DFT results

According to r2SCAN meta-GGA, Li9Y (space group R-3m) (no spin) has an atomic volume of 23.2 Å³/atom. According to r2SCAN meta-GGA, Li₂BeCl₄ (space group Pmn2₁) has a maximum electromechanical coupling coefficient k_t² of 3.9 %, a piezoelectric charge coefficient d33 along the direction of its maximum of 10.7 pC/N, a piezoelectric coefficient e33 along the direction of its maximum of 0.22 C m⁻², a maximum effective transverse piezoelectric coefficient e31,f of 0.19 C m⁻², a maximum piezoelectric voltage constant g33 of 247.0 mV m/N and a (e31,f²/ε)_max of 0.9 GPa. According to r2SCAN meta-GGA, BaCaSn2O6 (space group Pmc21) has a me* of 0.37 m_e. At the HSE06 hybrid DFT level, FrAlSiO₄ (space group F4̄3m) shows a net spin moment of 0.00 μ_B/atom. At the HSE06 hybrid DFT level, Rb₂Zn₂AsP (space group P6̄m2) shows a computed Eg^dir of 1.12 eV. According to r2SCAN+rVV10, KCuHfSe₃ (space group Cmcm) has a computed energy gap of 0.60 eV. As measured, KCuHfSe3 (P21/m) has a band gap of 1.3 eV (powder, diffuse reflectance). At the HSE06 hybrid DFT level, BiTaOF₆ (space group P2₁) shows a computed Eg^dir of 6.21 eV and a computed band gap with SOC of 5.11 eV. According to r2SCAN+rVV10, β-TeI has a me* of 0.35 m_e.